Computed values

According to DFT (PBEsol), a (0001) film of Mg4IrCu2 (about 14 Å thick (on the ordered crystal's own axes), with Cd for the outermost Mg) has a mean distance to the nearest neighbour of 2.623 Å, a height between the outermost atoms of 12.42 Å and a distance from a replaced site to the nearest atom of the rest of the film of 2.730 Å.
According to r2SCAN+D3(BJ)+SOC, a (10-10) slab of Ag2 Ga1 Pd1 Y4 (space group R-3m, rhombohedral) (7.2-Å-thick slab) (remark: doubtful: it includes the strain energy of another functional's geometry) has a surface energy of 1.4 J/m².
According to M08-HX, a neutral Sb-on-In antisite (next to 3 As and 1 Sb) in Al3 As4 In3 Sb2 (space group Cm, monoclinic) (36-site supercell) has a computed widest gap near the Fermi level of 2.511 eV and a computed gap between filled and empty levels of 2.511 eV.
At the DFT (PBEsol) level, a neutral vacant Fe site (4-fold site) in Cr3 Fe2 Mg1 O8 (space group R3m, rhombohedral) (28-site supercell) shows a largest spin moment on one atom of 3.567 μB.
At the DFT-LDA level, a (100) slab of Cd2 P4 Si1 Sn1 (space group I-4, tetragonal) (8.6-Å-thick slab) (remark: doubtful: it includes the strain energy of another functional's geometry) shows a surface energy of 1.0 J/m².
According to HSE06 hybrid DFT, a (101) slab of Nb1 Rh1 (space group P4/mmm, tetragonal) (9.1-Å-thick slab) (remark: doubtful: it includes the strain energy of another functional's geometry) has a surface energy of 2.4 J/m².
According to HSE06 hybrid DFT, F incorporated on the O sublattice (1-fold site) in Ca1 O8 S2 Sr1 (space group P-3m1, trigonal) (1-in-24 replacement) has a computed gap between filled and empty levels of 2.859 eV, a net spin moment of the cell of 1 μB and a largest spin moment on one atom of 0.232 μB.
According to HSE06 hybrid DFT, an ultrathin sheet of In2 S3 Si1 (space group P-1, triclinic) (3-layer slab) (remark: doubtful: the k-points may have missed a band edge, or a crossing of bands) has a mean electron mass of 0.71 electron masses.
At the r2SCAN meta-GGA level, Ag1 Ta8 (space group I4/mmm, tetragonal) shows a density of states within about 0.4 eV of the Fermi level of 0.866 states/eV per atom.
According to r2SCAN meta-GGA, Fe incorporated on the Ir sublattice (next to 6 Cu and 6 Ir) in Cu2 Ir3 (space group R-3m, rhombohedral) (1-in-21 replacement) has a density of states within about 0.4 eV of the Fermi level of 0.805 states/eV per atom, a spin polarisation near the Fermi level of -5.47 %, a net spin moment of the cell of 4.928 μB and a largest spin moment on one atom of 3.182 μB.
At the r2SCAN+D3(BJ)-ATM level, As incorporated on the Te sublattice in Au3 Na1 Te4 Ti1 (space group P-43m, cubic) (1-in-16 replacement) shows a substitution energy of 0.7 eV.
According to BEEF-vdW, a (10-10) slab of Cu1 In1 La1 (space group P-62m, hexagonal) (19.3-Å-thick slab) has a density of states within about 0.2 eV of the Fermi level of 0.779 states/eV per atom.
According to AM05, Mo incorporated on the Ti sublattice in A15 Ti3Pt (1-in-24 replacement) has a density of states within about 0.4 eV of the Fermi level of 1.162 states/eV per atom.
At the r2SCAN meta-GGA level, RbSbS2 (space group P-1) shows a lattice constant a of 6.595 Å, a lattice constant b of 6.610 Å and a lattice constant c of 12.08 Å. Experiment gives it a = 6.473, b = 6.473 Å (experimental cell quoted from the ICSD, on the paper's own axes).
According to DFT (PBEsol), C4 Ta2 W1 Zr1 (space group R3m, rhombohedral) has an elastic constant C33 of 562.8 GPa, an elastic constant C44 of 258.6 GPa, a Poisson's ratio (Hill average) of 0.230, a longitudinal speed of sound in a polycrystal of 6.928 km/s, a transverse speed of sound in a polycrystal of 4.102 km/s and an elastic Debye temperature of 606.1 K.
According to AM05, Te incorporated on the Sb sublattice in In1 Sb1 (space group P3m1, trigonal) (1-in-18 replacement) (remark: doubtful: it includes the strain energy of another functional's geometry) has a substitution energy of -0.1 eV.
At the HSE06 hybrid DFT level, Cu1 S1 Te1 Y1 (space group R-3m, rhombohedral) shows an energy of formation of -1.4 eV per atom.
According to HISS, Al1 Cu1 Ti1 (space group I4mm, tetragonal) has a density of states within about 0.4 eV of the Fermi level of 0.451 states/eV per atom.
According to MACE-MPA-0 (machine-learned potential), a (001) slab of K1 O6 Sc1 Ti2 (space group C2/c, monoclinic) (5.9-Å-thick slab) has a surface energy of 0.4 J/m².
At the r2SCAN meta-GGA level, C3 Hf1 Ta1 V1 (space group I4mm, tetragonal) shows an energy of formation of -0.7 eV per atom.
At the DFT (PBEsol) level, a (110) slab of Cu1 Hf3 (space group P4/mmm, tetragonal) (4.4-Å-thick slab) shows a computed band gap of 0.0 eV.
At the optB86b-vdW level, a neutral Sn-on-Cu antisite in AuCuIn2Sn4 (space group P3m1) (32-atom cell, from the pure elements) (remark: doubtful: it includes the strain energy of another functional's geometry) shows a defect formation energy of 0.4 eV.
According to HSE06 hybrid DFT, Hg1 Mg1 S1 Te3 Zn2 (space group Pm, monoclinic) has a hole mass (harmonic mean over directions) of 0.268 m_e and an energy of mixing from MgZn3STe3 and MgHg3STe3 in the Pm structure of -6.013 meV/atom.
According to BEEF-vdW, a (100) slab of Ga2 Pd1 Sr1 Zn1 (space group I-4m2, tetragonal) (8.7-Å-thick slab) (remark: doubtful: it includes the strain energy of another functional's geometry) has a surface energy of 0.8 J/m².
At the PBEsol+DMFT level, a (001) thin film of Ta2 W1 (thickness ~10 Å, Ti replacing the outermost Ta atoms) shows a largest lasting moment of a d shell in the paramagnet of 0.115 μB, a largest instantaneous moment of a d shell of 1.619 μB and a mass enhancement of the quasiparticles of 1.070.
At the DFT (PBEsol) level, Cd4AlGa3Bi4Te4 (space group R3m) shows a computed band gap of 0.0 eV.
At the DFT (PBEsol) level, a neutral vacant Pt site in Ca3 Pt4 Y1 (space group I4/mmm, tetragonal) (32-site supercell) (remark: doubtful) shows a density of states within about 0.4 eV of the Fermi level of 0.342 states/eV per atom.
According to DFT (PBEsol), Cd2 S1 Se1 Te3 Zn3 (space group Cm, monoclinic) has a volume of 27 Å³ per atom.
According to DFT (PBEsol), neutral H at an interstitial site in Ba3 Cu2 Rb2 S10 Sb2 (space group C2/m, monoclinic) (38-atom simulation cell, with respect to the elemental phases) (remark: doubtful: it relaxed to a cell whose proportions differ from the given one's by over 8%) has a defect formation energy of 0.5 eV.
At the DFT-LDA level, Ba2 Rh2 Zn1 (space group R-3m, rhombohedral) (remark: doubtful: it includes the strain energy of another functional's geometry) shows an energy of formation of -0.2 eV per atom.
At the r2SCAN meta-GGA level, a (100) slab of Cl3 Cu1 Rb1 (space group I4/mcm, tetragonal) (7.0-Å-thick slab) shows a surface energy of 0.2 J/m².
At the rVV10 level, MgSn2As2 (space group R-3m) shows a volume of 26 Å³ per atom.